DFT results

Calculations on Mg2CdZnS2O2 [Pm, no. 6] with SevenNet-0 (machine-learned potential) yield a ΔH_f of -1.41 eV atom⁻¹.
Calculations on Sn2SiGeO8 [Pmmm, no. 47] with MACE-MPA-0 (machine-learned potential) yield a G_Hill of 105.0 GPa, a VRH Young's modulus of 268.5 GPa, a maximum zone-centre vibrational frequency of the computational cell of 834.5 cm-1, a Poisson's ratio (Voigt–Reuss–Hill average) of 0.278, a v_L (polycrystal) of 7.565 km s⁻¹ and a polycrystalline transverse sound velocity of 4.194 km s⁻¹.
Calculations on tetragonal gamma-lithium metaaluminate with PBE0@PBE yield a theoretical max. energy gap near E_F of 7.191 eV and a theoretical electronic gap between occupied and empty levels of 7.191 eV.
Calculations on a sheet of HfSnSe4 [P2/m] (1 layer) with r2SCAN+D3(BJ) yield a workfunction of 6.14 eV.
Calculations on the (110) surface of NiCuAl2 [P4/mmm] (4.1 Å film) with LDA yield a workfunction of 4.84 eV.
Calculations on Sr3HfTi2O9 [P-3m1, no. 164] with HSE03 yield a theoretical max. energy gap near E_F of 3.473 eV and a theoretical electronic gap between occupied and empty levels of 3.473 eV.
Calculations on the (11-20) surface of Ga5P3As2 [R3m] (7.9 Å film) with HSE03 yield an ionisation energy of 5.55 eV.
Calculations on the (001) Mg2ZnO3 surface [Immm, no. 71] (13.6 Å thick layer) with SevenNet-0+D3(BJ) (machine-learned potential) yield a surface formation energy of 2.50 J/m^2.
Calculations on a two-dimensional (2D) nanosheet of tungsten disulphide (WS2) [P63/mmc, no. 194] (2 monolayers) with rVV10 yield a cleaving energy of 0.49 J/m^2.
Calculations on Al substituting for In (site 2 of 2) in InGa2N3 [R3] (1 in 4) with PBE+D3 (remark: doubtful: it includes the strain energy of another functional's geometry) yield an energy of substitution of -3.36 eV.
With LDA, we obtain for ilmenite LN (remark: doubtful: it includes the strain energy of another functional's geometry) a ΔH_f of -2.89 eV atom⁻¹. Experimentally, LiNbO3 (rhombohedral, R3c) has a formation enthalpy of -1342 kJ/mol (powder, 298 K, oxide melt solution calorimetry with thermochemical cycle).
Calculations on a neutral Li interstitial in cubic diamond (carbon) (32-atom supercell, elemental reference states) with PET-OMat-S+D3(BJ) (machine-learned potential) yield a defect formation energy of 4.02 eV.
With PBE, we obtain for GaAl5N4As2 [P3m1, no. 156] a density of states N(E) averaged over approximately E_F ± 0.4 eV of 0.121 states/eV per atom.
With PBE, we obtain for the (100) Co2NiSi6 surface [Immm, no. 71] (5.7 Å thick layer) a density of states N(E) averaged over approximately E_F ± 0.2 eV of 0.503 states/eV per atom.
Calculations on a Te-for-P substitution in cementite-type Pd3P (substitution level 1/8) with r2SCAN+D3(BJ)-ATM yield a density of states N(E) averaged over approximately E_F ± 0.4 eV of 0.357 states/eV per atom.
With PET-OMat-S (machine-learned potential), we obtain for the (100) tetragonal rutile vanadium(IV) oxide surface (6.9 Å thick layer) a surface formation energy of 1.04 J/m^2.